As measured, TiTe2 (P-3m1) has a volume of 26.76 Å³/atom (diffraction). PBE+D3(BJ) predicts that 1T-titanium(IV) telluride has an average volume per atom of 25.1 Å3/atom.

PET-OMat-S (machine-learned potential) gives TiVO$_{4}$ (Pmn2$_{1}$) an average volume per atom of 11.7 Å3/atom.

DFT-PBEsol gives WGeSi (Cm) (-4.5% uniaxial strain along [010]) an average volume per atom of 13.9 Å3/atom.

Experiment gives LiCdPO4 (Pna21) a volume of 11.54 Å³/atom (diffraction). DFT-PBE gives LiCdPO4 (I-4) an average volume per atom of 13.8 Å3/atom.